First-principles data

Formula, Space group, System, Method, Remark, Result, measured
Cd₄Zn₃Se₇, R3m, -, HSE06, -, theoretical band gap 1.62 eV, -
1T-niobium(IV) sulfide, -, -, r²SCAN+rVV10, -, density of states within about 0.4 eV of the Fermi level 0.511 states/eV per atom, -
LaMoN₃, Ama2, -, M06-2X, -, theoretical smallest direct gap 4.709 eV, -
AlB2-type hafnium diboride, P6/mmm, +1.5% biaxial strain in the (10-10) plane, PET-MAD-S 1.6 (machine-learned potential), without LO-TO splitting, highest zone-center phonon frequency 755 cm⁻¹, -
PbGe₇, P4̄m2, -, MACE-MPA-0 (machine-learned potential), -, lowest optical phonon at the zone centre (negative if imaginary) 44.52 cm⁻¹, -
CrRu₂, Cmmm, on the lattice of CrAu2, PBEsol, -, net magnetic moment 0.00 μB per atom, -
β-bismuth orthoniobate, -, -, PBEsol, -, static dielectric constant 50.1, "BiNbO4 (Pnna): static permittivity 42 (with 0.75 wt% of V₂O₅ added, by microwave dielectric measurement, on a polycrystal over 94% dense)"
BaSrGa₂, P4/mmm, -, PBEsol, -, bulk modulus 31 GPa, -
Ga₃AlPSb₃, Cm, -1% biaxial strain in the (010) plane, PBEsol, without LO-TO splitting, highest zone-center phonon frequency 397 cm⁻¹, -
TaMoVCrC₂, P4mm, -, PET-OMat-S (machine-learned potential), -, lowest optical phonon at the zone centre (negative if imaginary) 139.3 cm⁻¹, -
PNO, Cc, +1.5% biaxial strain in the (001) plane, PET-OMAD-S (machine-learned potential), -, mean lattice thermal conductivity at 300 K 33.92 W/(m K); mean lattice thermal conductivity at 300 K with a single isotope of each element 33.95 W/(m K), -
Ti₂Bi₅O₁₂, C2/m, -, rVV10, -, density of states within about 0.4 eV of the Fermi level 0.186 states/eV per atom, -
ZnHg₂SeTe₂, P3m1, -, SCAN+rVV10, -, formation energy -0.24 eV per atom, -
Rb2MoO2S2, C2/c, -, HSE06, -, mean distance from the Rb site to its 3 nearest neighbours 2.993 Å, -
Co2Pt2CuAl, P4mm, -, MACE-MPA-0 (machine-learned potential), -, formation energy -0.19 eV per atom, -
magnesium germanium nitride, R3̄m, +1% uniaxial strain along [11-20], PBEsol, doubtful, mean lattice thermal conductivity at 300 K 16.88 W/(m K); lattice thermal conductivity along the c axis at 300 K 14.04 W/(m K), -
Ta₅V, P4/mmm, -, PBEsol, -, lowest optical phonon at the zone centre (negative if imaginary) 55.49 cm⁻¹, -
Nb₃Te₂, I4/mmm, -, r²SCAN+D3(BJ), without LO-TO splitting, highest zone-center phonon frequency 268 cm⁻¹, -
Ti₆CSb₂, P6̄2m, -, WC, -, density of states within about 0.2 eV of the Fermi level 0.980 states/eV per atom, -
NaCl-type strontium monotelluride, -, -, r²SCANh, -, theoretical band gap 2.63 eV, smallest direct gap 3.6 eV (optical spectroscopy)
TiNiP, P6₃/mmc, -, PBEsol, -, resistivity at 300 K 74.0 μΩ cm, -
In₃Al₃Sb₂As₄, P3m1, at 2 GPa, PBEsol, -, volume 26.6 Å³ per atom, -
tetragonal LaVO4, I41/amd, -, PBEsol, -, shear modulus (Hill average) 34.82 GPa; Young's modulus (Hill average) 94.97 GPa; elastic constant C11 198.8 GPa; elastic constant C12 38.21 GPa; elastic constant C13 77.83 GPa; elastic constant C33 297.0 GPa, -
barium aluminum tantalate, Fm3̄m, -, r²SCAN+D3(BJ)-ATM, -, lowest optical phonon at the zone centre (negative if imaginary) 142.0 cm⁻¹; mean electronic relative permittivity 4.331; long-wavelength refractive index (mean over directions) 2.081; birefringence (extraordinary less ordinary index) 0.000, -